First-principles data

DFT-r2SCAN run on LaThAl2 (I-4m2) (remark: the magnetic order is undecided) finished: max. atomic moment = 0.19 Bohr magnetons, magnetisation μ_0M = 0.00 T, absolute DOS spin polarization at E_F = 0.0 %, energy change from FM to the most stable non-FM ordering = -1.2 meV per magnetic atom
r2SCAN+U run on K3Cr2O4F4 (C2) finished: max. atomic moment = 2.38 Bohr magnetons, magnetisation μ_0M = 0.15 T, energy change from FM to the most stable non-FM ordering = 0.0 meV per magnetic atom
r2SCAN+rVV10 run on ReF4 (Cmce) finished: max. atomic moment = 1.32 Bohr magnetons, magnetisation μ_0M = 0.00 T, energy change from FM to the most stable non-FM ordering = -62.1 meV per magnetic atom
r2SCAN+U run on Ag3MnV2O8 (P-1) finished: max. atomic moment = 3.28 Bohr magnetons, magnetisation μ_0M = 0.00 T, energy change from FM to the most stable non-FM ordering = -1 meV per magnetic atom
DFT-r2SCAN run on Pd2MnGa (I4/mmm) finished: max. atomic moment = 4.05 Bohr magnetons, magnetisation μ_0M = 0.88 T, absolute DOS spin polarization at E_F = 20 %, energy change from FM to the most stable non-FM ordering = 26 meV per magnetic atom
DFT-r2SCAN run on LiCuF4 (I4_1md) finished: max. atomic moment = 1.17 Bohr magnetons, magnetisation μ_0M = 0.00 T, energy change from FM to the most stable non-FM ordering = -42 meV per magnetic atom
r2SCAN+rVV10 run on CrO(OH) (P213) finished: max. atomic moment = 2.49 Bohr magnetons, magnetisation μ_0M = 1.18 T, energy change from FM to the most stable non-FM ordering = 4 meV per magnetic atom
DFT-r2SCAN run on SrMn2As2 (I4/mmm) finished: max. atomic moment = 3.88 Bohr magnetons, magnetisation μ_0M = 0.00 T, energy change from FM to the most stable non-FM ordering = -445 meV per magnetic atom; vs measured: SrMn2As2 (P-3m1): ordered moment = 3.6 μB (for Mn, give or take 0.2, at 5 K, by neutron diffraction, on a single crystal)
DFT-r2SCAN run on Cs2KVF6 (Fm-3m) (remark: the magnetic order is undecided) finished: max. atomic moment = 1.52 Bohr magnetons, magnetisation μ_0M = 0.13 T, energy change from FM to the most stable non-FM ordering = 0.0 meV per magnetic atom
DFT-r2SCAN run on MnAl2O4 (I-4) finished: max. atomic moment = 4.07 Bohr magnetons, magnetisation μ_0M = 0.00 T, energy change from FM to the most stable non-FM ordering = -7 meV per magnetic atom; vs measured: MnAl2O4 (spinel, Fd-3m): ordered moment = 3.7 μB (for Mn, neutron diffraction)
DFT-r2SCAN run on Mn6Co6BP5 (P2_1/m) finished: max. atomic moment = 3.26 Bohr magnetons, magnetisation μ_0M = 1.21 T, absolute DOS spin polarization at E_F = 50 %, energy change from FM to the most stable non-FM ordering = 63 meV per magnetic atom
DFT-r2SCAN run on W4MnFeB4 (P4/m) finished: max. atomic moment = 2.45 Bohr magnetons, magnetisation μ_0M = 0.00 T, absolute DOS spin polarization at E_F = 0.0 %, energy change from FM to the most stable non-FM ordering = -73 meV per magnetic atom
DFT-r2SCAN run on Cs2RbOsO6 (Fmm2) finished: max. atomic moment = 0.79 Bohr magnetons, magnetisation μ_0M = 0.06 T, energy change from FM to the most stable non-FM ordering = 0.0 meV per magnetic atom
DFT-r2SCAN run on CuFeS2 (F-43m) finished: max. atomic moment = 3.34 Bohr magnetons, magnetisation μ_0M = 0.00 T, absolute DOS spin polarization at E_F = 0.0 %, energy change from FM to the most stable non-FM ordering = -198 meV per magnetic atom; vs measured: CuFeS2 (chalcopyrite, I-42d): ordered moment = 3.9 μB (for Fe)
r2SCAN+U run on Cr5O12 (Pbcn) finished: max. atomic moment = 2.33 Bohr magnetons, magnetisation μ_0M = 0.00 T, energy change from FM to the most stable non-FM ordering = -12 meV per magnetic atom
r2SCAN+U run on K3Mo2Cl9 (R3) finished: max. atomic moment = 2.07 Bohr magnetons, magnetisation μ_0M = 0.00 T, energy change from FM to the most stable non-FM ordering = -44 meV per magnetic atom
DFT-r2SCAN run on Ti2FeIr4Zn (P4/mmm) finished: max. atomic moment = 3.43 Bohr magnetons, magnetisation μ_0M = 0.46 T, absolute DOS spin polarization at E_F = 45 %, energy change from FM to the most stable non-FM ordering = 18 meV per magnetic atom
DFT-r2SCAN run on LiVOF (P4/mmm) finished: max. atomic moment = 2.15 Bohr magnetons, magnetisation μ_0M = 0.00 T, energy change from FM to the most stable non-FM ordering = -229 meV per magnetic atom
r2SCAN+U run on WMoF6 (P4/mmm) finished: max. atomic moment = 1.74 Bohr magnetons, magnetisation μ_0M = 0.00 T, energy change from FM to the most stable non-FM ordering = -103 meV per magnetic atom
DFT-r2SCAN run on Mn2AlReO6 (P2_1/c) finished: max. atomic moment = 4.06 Bohr magnetons, magnetisation μ_0M = 0.00 T, energy change from FM to the most stable non-FM ordering = -72.3 meV per magnetic atom
DFT-r2SCAN run on fluorite NpO2 finished: max. atomic moment = 2.69 Bohr magnetons, magnetisation μ_0M = 0.87 T, energy change from FM to the most stable non-FM ordering = 12 meV per magnetic atom
DFT-r2SCAN run on Ca2MnFeSn2 (P-4m2) (remark: the magnetic order is undecided) finished: max. atomic moment = 4.04 Bohr magnetons, magnetisation μ_0M = 0.00 T, absolute DOS spin polarization at E_F = 0.0 %, energy change from FM to the most stable non-FM ordering = -112 meV per magnetic atom
r2SCAN+rVV10 run on Sr2Mn2BiAs3 (Imm2) finished: max. atomic moment = 3.95 Bohr magnetons, magnetisation μ_0M = 0.00 T, energy change from FM to the most stable non-FM ordering = -427.5 meV per magnetic atom
r2SCAN+rVV10 run on BiMnO2Cl (Cm) finished: max. atomic moment = 4.04 Bohr magnetons, magnetisation μ_0M = 0.00 T, energy change from FM to the most stable non-FM ordering = -15.8 meV per magnetic atom